Calculated properties

At the PBEsol level, Cu2PtPdO4 in P2/m, monoclinic (uniaxial [001] strain of -2%) shows a reflectivity R(λ = 589 nm) of 66.04 %, a refractive index at 589 nm of 1.195, an imaginary refractive index (589 nm) of 3.043, a refractive index at 193 nm of 1.038 and an imaginary refractive index (193 nm) of 1.222.

According to PBEsol, GaBN2 in P3m1, trigonal ((0001)-plane biaxial strain: -1%) has a minimum optical phonon frequency ω_min at the Γ point (imaginary modes negative) of 261.4 cm^-1, an average electronic part of the relative permittivity of 5.465, a static refractive index n(0) averaged over directions of 2.338 and a birefringence Δn (ne − no) of 0.111.

According to PBEsol, SnGe2SeTe2 in Cm has an average volume per atom of 26.2 Å³ per atom.

According to LDA, Cs2AgSiBr5Cl in I4mm has a calculated bandgap of 0.00 eV.

At the PBEsol level, In5Pd2Ba in Immm, orthorhombic shows an average DOS within approximately ±0.2 eV of the Fermi level of 0.341 states/eV per atom.

According to PBEsol, Rh2FeS4 in P-1, triclinic (uniaxial [001] strain of +2%) has a magnetic moment of 0.00 μB/atom.

According to r2SCAN, Be3Hg3SeTe5 in P3m1 (+2% uniaxial strain along [0001]) has a cell parameter a of 4.216 Å, a unit cell dimension c of 21.86 Å, a mass density of 6.641 g cm⁻³, a mean nearest-neighbour distance of 2.539 Å, a shortest Se–neighbor distance in the first coordination shell of 2.229 Å and a d_max from Se to its first coordination shell of 2.229 Å.

At the PBEsol level, TiHf2VO8 in C222 (-2% biaxial strain in the (100) plane) shows a magnetic moment of 0.08 μB/atom.

According to PET-OMat-S (machine-learned potential), Zn8NbHf3 in P3m1, trigonal has a formation energy of -0.20 eV per atom.

At the HSE06 level, Nb5Se4 in I4/m (+0.75% shear strain between [001] and [100]) shows a calculated bandgap of 0.00 eV. In experiments on unstrained Nb5Se4 (I4/m), the band gap is 0 eV (a metal, no gap).

At the TPSS level, Hf2LaKO6 in Amm2, orthorhombic shows an average volume per atom of 13.9 Å³ per atom.

At the GAM level, Sc5Bi4Te in Immm shows a formation energy of -0.23 eV per atom.

According to PBEsol, Cu3Ga2 in P-3m1 has a formation energy of -0.08 eV per atom.

According to MACE-MPA-0 (machine-learned potential), ZrGeSiN4 in Imma, orthorhombic ((001)-plane biaxial strain: -0.5%) has an average volume per atom of 11.0 Å³ per atom.

According to PET-OMat-S (machine-learned potential), Pt6Co5Si in Cmmm (remark: without LO-TO splitting) has a highest optical phonon frequency at Γ of 272 cm^-1.

According to sX-LDA, In2Cu2BiSb in P-4m2 (remark: doubtful: the k-mesh, or the interpolation on it, may be too coarse) has an average DOS within approximately ±0.2 eV of the Fermi level of 0.382 states/eV per atom.

At the LDA+U level, AgGdS2 in I41md, tetragonal shows a hole effective mass (harmonic mean over directions) of 0.526 mₑ and a highest spin magnetic moment among all atomic sites of 6.953 Bohr magnetons.

At the PBEsol level, NiKO6I in P312, trigonal (uniaxial [0001] strain of +2.4%) shows an average volume per atom of 14.7 Å³ per atom.

At the r2SCAN level, Mg6NAsBi2 in Fm-3m shows a cell parameter a of 9.356 Å, a mass density of 5.294 g cm⁻³ and a mean nearest-neighbour distance of 2.404 Å.

According to PBEsol, Pb5Mg2S5Se2 in Cm, monoclinic (uniaxial [010] strain of -2%) has an energy difference ΔE with respect to the unstrained lattice of 2.072 meV/atom and a uniaxial stress (tension positive) of -1.333 GPa.

At the rVV10 level, 1T-TaS2 shows an average DOS within approximately ±0.2 eV of the Fermi level of 0.522 states/eV per atom and a mean Fermi speed of 5.119 10⁵ m/s.

According to PBEsol, ordered Cu2Al0.5Ga0.5 in Pmmm, orthorhombic has an average volume per atom of 12.3 Å³ per atom.

At the PBEsol+U+SOC level, TlCuRb2F6 in Fm-3m, cubic shows an average DOS within approximately ±0.2 eV of the Fermi level of 0.306 states/eV per atom, a highest spin magnetic moment among all atomic sites of 0.464 Bohr magnetons and a maximum on-site orbital magnetic moment (absolute value) of 0.065 Bohr magnetons.

At the PBEsol level, Bi2Ba5OSe in P4/mmm, tetragonal shows a strong optical absorption onset E_onset at 10 μm⁻¹ of 1.342 eV, a reflectivity R(λ = 589 nm) of 32.49 %, a refractive index at 589 nm of 3.004, an imaginary refractive index (589 nm) of 1.330, a refractive index at 193 nm of 1.082 and an imaginary refractive index (193 nm) of 1.547.